{"formula": "Mg3In2O6", "sg": "R3m", "xc": "HSE06", "theoretical band gap [eV]": 2.93}
{"formula": "LaCo2As2", "sg": "I4/mmm", "xc": "HSE06", "total magnetic moment per atom [μB/atom]": 0.46, "experiment": "saturation moment per atom = 0.2 μB (single crystal, 2 K, magnetization against field)"}
{"formula": "FeNi2Au", "sg": "R-3m", "xc": "PBEsol", "atomic volume [Å³ per atom]": 12.6}
{"formula": "W2MnPtNi2", "sg": "P4mm", "xc": "PBEsol", "total magnetic moment per atom [μB/atom]": 0.00}
{"formula": "K3NiO2", "sg": "P42/mnm", "xc": "r2SCAN", "largest atomic spin magnetic moment [μ_B]": 0.855}
{"formula": "HgFeC4N4S4", "sg": "I-4", "xc": "LAK", "total magnetic moment per atom [μB/atom]": 0.29}
{"formula": "GdTiO3", "sg": "P6_3/mmc", "xc": "SevenNet-0 (machine-learned potential)", "atomic volume [Å³ per atom]": 13.4}
{"formula": "In3Al2P3As2", "sg": "R3m", "case": "at 4 GPa", "xc": "PBEsol", "hole effective mass m_h* harmonically averaged over directions [m_e]": 0.200}